[SevenNet-l3i5 (machine-learned potential)] WNiO₄ [P2/c] (remark: not the ground state; without LO-TO splitting): highest zone-center phonon = 846 cm⁻¹; vs observed: highest zone-centre phonon = 892 cm⁻¹ (monoclinic wolframite, single crystal, 300 K, polarized Raman scattering)
[DFT (LDA)] C11b PdTi₂, +1.5% biaxial strain parallel to (110) (remark: without LO-TO splitting): highest zone-center phonon = 319 cm⁻¹
[MACE-MPA-0 (machine-learned potential)] VFe2Cu [I-4m2], on the lattice of VCuPd2 (remark: without LO-TO splitting): highest zone-center phonon = 166 cm⁻¹
[DFT-r2SCAN] Sn₃Mg₂ [R3̄m] (remark: without LO-TO splitting): highest zone-center phonon = 216 cm⁻¹
[DFT-PBEsol] PbVO₂ [R3̄m], under uniaxial strain of +2% in the [112̄0] direction, other dimensions fixed (remark: without LO-TO splitting): highest zone-center phonon = 469 cm⁻¹
[DFT-PBEsol] In₂LaRbCl₆ [R3] (remark: without LO-TO splitting): highest zone-center phonon = 240 cm⁻¹
[DFT-PBEsol] ScK₂RbCl₆ [R3̄], under uniaxial strain of +1.5% in the [112̄0] direction, other dimensions fixed (remark: without LO-TO splitting): highest zone-center phonon = 279 cm⁻¹
[DFT-r2SCAN] GeS₂ [Fdd2], under +1.5% shear between [001] and [010] (remark: without LO-TO splitting): highest zone-center phonon = 434 cm⁻¹
[DFT-r2SCAN] Pb₂SrBa₃S₈ [C2], cell parameters taken from Ba₃SrSn₂S₈ (remark: without LO-TO splitting): highest zone-center phonon = 314 cm⁻¹
[DFT-r2SCAN] In₃LiBa [I4̄m2] (remark: without LO-TO splitting): highest zone-center phonon = 277 cm⁻¹
[EAM (force field)] WMoTa₁₀ [C2/m], -0.75% biaxial strain parallel to (001) (remark: without LO-TO splitting): highest zone-center phonon = 205 cm⁻¹
[CHGNet 0.3.0 (machine-learned potential)] MoB₃ [R3̄m] (remark: without LO-TO splitting): highest zone-center phonon = 759 cm⁻¹
[PET-MAD-S 1.6 (machine-learned potential)] AlInZnTe₄ [I4̄] (remark: without LO-TO splitting): highest zone-center phonon = 308 cm⁻¹
[DFT-HSE06] CdCN₂ [I4̄2d], +1.5% biaxial strain in (100), no Poisson relaxation (remark: without LO-TO splitting): highest zone-center phonon = 2079 cm⁻¹
[rVV10] MgSbO₂F [P2₁/m], [001] axis strained uniaxially by +2% (remark: without LO-TO splitting): highest zone-center phonon = 632 cm⁻¹
[PET-OMAD-S (machine-learned potential)] GaAl5Sb6 [C222] (remark: without LO-TO splitting): highest zone-center phonon = 334 cm⁻¹